When Mg3Hg4S5Se2 (R3m) is calculated with PBEsol, the elastic stiffness c33 is 84.38 GPa, the elastic stiffness c44 is 13.17 GPa, the ν_VRH is 0.372, the longitudinal acoustic velocity (polycrystalline average) is 3.684 km/s, the shear sound speed (polycrystalline) is 1.663 km/s and the Debye temperature ΘD from the average sound velocity is 190.6 K.
When unstrained ZnSnP2 (chalcopyrite, I-42d) is measured, the band gap is 1.6 eV (direct, approximate value). When chalcopyrite ZnSnP2 (I-42d) (+1% biaxial strain in the (001) plane) is calculated with B3LYP, the calculated band-gap energy is 1.89 eV.
When YAlN2 (P3m1) is calculated with MACE-MPA-0 (machine-learned potential), the V/N is 14.4 Å³ per atom.
We ran WC on ordered Mg0.5Cd0.5S (R3m) (at 6 GPa) and found that its calculated lowest direct bandgap is 1.976 eV.
We ran r2SCAN on Ba2AlTaO6 (Fm-3m) (+1.5% uniaxial strain along [001]) (remark: without LO-TO splitting) and found that its highest optical phonon frequency at Γ is 781 1/cm.
When HfZrPt4Ni2 (I4/mmm) is calculated with sX-LDA, the calculated band-gap energy is 0.00 eV.
We ran DSH+SOC on Ga2TaAsO8 (Cmmm) (-3.6% biaxial strain in the (010) plane) and found that its calculated band-gap energy is 4.89 eV.
We ran LDA on ScBi2SbS6 (P1) (remark: doubtful) and found that its hole eff. mass (directional harmonic avg.) is 0.852 m_e.
When Mg3Pd6Ag2Au (C2/m) (-0.8% biaxial strain in the (001) plane) is calculated with r2SCAN+rVV10, the density of states within about 0.4 eV of the Fermi energy is 0.341 states/eV per atom.
In experiments on unstrained Nb3Sb (Pm-3n), the electron–phonon coupling constant is 0.3 (polycrystal, by McMillan's formula, McMillan equation). We ran PBEsol on Nb3Sb (Pm-3n) (+2.4% biaxial strain in the (110) plane) and found that its λ is 0.349 and its mean free path le of conduction electrons at 300 K is 5.094 nm.
We ran HISS+SOC on Pt2CuGa (Pmmm) and found that its density of states within about 0.2 eV of the Fermi energy is 0.188 states/eV per atom and its mean Fermi velocity ⟨vF⟩ is 11.41 10⁵ m/s.
When BaCaNi (P21/m) (-1% uniaxial strain along [100]) is calculated with SevenNet-0 (machine-learned potential) (remark: doubtful: it relaxed to a cell whose proportions differ from the given one's by over 8%), the V/N is 34.3 Å³ per atom.
When SrCa5O6 (C2/m) is calculated with PBEsol, the hole eff. mass (directional harmonic avg.) is 0.824 m_e, the Voigt–Reuss–Hill shear modulus is 74.76 GPa, the isotropic Young's modulus in the Voigt–Reuss–Hill (VRH) scheme is 183.0 GPa, the ν_VRH is 0.224 and the longitudinal acoustic velocity (polycrystalline average) is 7.468 km/s.
We ran PBEsol on Ba4P2O (Cmce) (-1% biaxial strain in the (001) plane) and found that its V/N is 30.3 Å³ per atom.
When Na2GeClBr3 (Immm) is calculated with MACE-MPA-0 (machine-learned potential), the V/N is 31.6 Å³ per atom.
When HfRh4Zn2Ga (P4/mmm) is calculated with PBEsol, the electrical resistivity at 300 K is 8.1 μΩ cm.
When MnIr3 (P4/mmm) is calculated with MS1 (remark: not the ground state), the density of states within about 0.4 eV of the Fermi energy is 0.935 states/eV per atom and the maximum local spin moment is 2.995 Bohr magnetons.
We ran r2SCAN on RhTaO4 (Cmmm) and found that its density of states within about 0.2 eV of the Fermi energy is 0.064 states/eV per atom.
When LaCr2Si2C (P4/mmm) (+1% uniaxial strain along [001]) is calculated with HSE06, the min. optical phonon freq. at Γ (imag. as negative) is 168.6 1/cm.
When HfRuSi (Pnma) is calculated with PBEsol (remark: doubtful: the average over energy may be far from the value at the Fermi level itself, and can even change the other way), the density of states within about 0.4 eV of the Fermi energy is 0.460 states/eV per atom.
When HfZr3Se6Te2 (P3m1) (-0.75% biaxial strain in the (0001) plane) is calculated with HSE06+D3(BJ), the calculated band-gap energy is 0.00 eV.
When zinc-blende Si0.5Ge0.5 (+2% biaxial strain in the (110) plane) is calculated with r2SCAN, the strain energy is 10.02 meV per atom and the mean biaxial stress (tension positive) is 3.756 GPa.
When PtPd3Mn4 (I4/mmm) (-3.6% uniaxial strain along [100]) is calculated with HSE06, the density of states within about 0.4 eV of the Fermi energy is 0.261 states/eV per atom, the maximum local spin moment is 4.463 Bohr magnetons and the uniaxial stress σ (positive in tension) is -4.894 GPa.
We ran evGW@r2SCAN on Al2SiGeTe6 (Cm) and found that its calculated band-gap energy is 1.92 eV.